Task: estimate the SCAN+rVV10 result for the Be_{Mg} defect in chalcopyrite magnesium silicon diphosphide (1 in 10).
Answer: theoretical width of the largest electronic gap close to E_F 1.623 eV and theoretical energy separation between the highest filled and lowest empty states 1.623 eV
In experiments on undoped MgSiP2 (chalcopyrite, I-42d), the band gap is 2.34 eV (UV-vis-NIR transmittance).

Task: estimate the r²SCAN+SOC result for Rh3Ir7 (010) in C2/m, no. 12 (5.7 Å film).
Answer: density of states N(E) averaged over approximately E_F ± 0.2 eV 1.284 states/eV per atom

Q: What does PET-OMat-S (machine-learned potential) give for the Al_{Ga} defect (site 5 of 6) in Ga6InP2As5 in Imm2, no. 44 (1 in 12)?
A: The energy of substitution is -0.35 eV.

Task: estimate the GGA-PBEsol result for the In_{Zn} defect in chalcopyrite zinc silicon diarsenide (1 in 8).
Answer: theoretical width of the largest electronic gap close to E_F 0.921 eV and theoretical energy separation between the highest filled and lowest empty states 0.000 eV
As measured, undoped ZnSiAs2 (chalcopyrite, I-42d) has a band gap of 1.74 eV (300 K).

Task: estimate the HSE06 hybrid DFT result for the Pb_{Mg} defect in InTi4MgC2 in P-6m2, no. 187 (1 in 4) (remark: doubtful: it includes the strain energy of another functional's geometry).
Answer: energy of substitution -1.41 eV

Q: What does HSE06 hybrid DFT give for Zn2PdTi (110) in F-43m, no. 216 (6.5 Å film) (remark: doubtful: it includes the strain energy of another functional's geometry)?
A: The surface energy σ is 1.61 J/m2.

Task: estimate the vdW-DF-cx result for a (110)-oriented film of Ru2WTi3 (about 9 Å thick, with Pt for the outermost Ru).
Answer: work function Φ 4.16 eV

Q: What does BEEF-vdW give for V6Ta7 in R-3m, no. 166?
A: The density of states N(E) averaged over approximately E_F ± 0.4 eV is 1.043 states/eV per atom.